According to DFT (LDA), NaMnAs [#129] (+1.2% biaxial strain parallel to (110)) has a largest on-site spin moment of 3.694 Bohr magnetons, an energy relative to the unstrained structure of 1.786 meV atom⁻¹ and a mean in-plane normal stress in the tension-positive convention of 1.072 GPa. As measured, unstrained NaMnAs (tetragonal Cu2Sb-type, P4/nmm) has an ordered moment of 4 μB (powder, for Mn, neutron diffraction).

At the PBE+U level, SrB2MnO6 [R-3] shows an atomic volume of 11 A^3/atom.

At the DFT (PBEsol) level, a sheet of AuGaBr4 (on the lattice of AgGaBr4) shows an IP of 5.5 eV.

At the DFT (PBEsol) level, AlGaO₃ [#161] (+1% biaxial strain parallel to (11-20)) shows a wavenumber of the lowest-lying optical phonon at the Brillouin zone centre (negative if imaginary) of 184.2 cm-1, an average high-frequency dielectric constant of 3.826 and a direction-averaged n(0) of 1.956.

At the PBE+D3(BJ) level, ordered MoSe₀.₅Te₁.₅ [#156] (under biaxial strain of -2.25% in the (0001) plane, other dimensions fixed) shows a mean in-plane normal stress in the tension-positive convention of -4.468 GPa.

According to MACE-MPA-0 (machine-learned potential), gamma-TaNO (+1.6% [100] uniaxial strain) has an atomic volume of 14 A^3/atom. Experiment gives unstrained TaNO (C2/m) a volume of 13.51 Å³/atom (diffraction).

At the PBE+U level, YHgV₃O₈ [#36] shows a largest on-site spin moment of 1.870 Bohr magnetons.

At the DFT (PBEsol) level, In3As2Sb [I-4m2] shows a formation energy per atom of -0.1 eV/atom.

At the DFT (r2SCAN) level, CaS₃ [#25] shows a theoretical band gap of 0.0 eV.

According to DFT (LDA), Pt4B3 [C2/c] has an atomic volume of 12 A^3/atom.

According to SevenNet-0 (machine-learned potential), CaNi₄PbSi₂ [#187] has a bulk modulus B0 of 78 GPa.

According to DFT (PBEsol), NiCu8Sb3 [I-4m2] (remark: doubtful) has an electronic density of states near the Fermi level (within about 0.4 eV) of 0.362 states/eV per atom.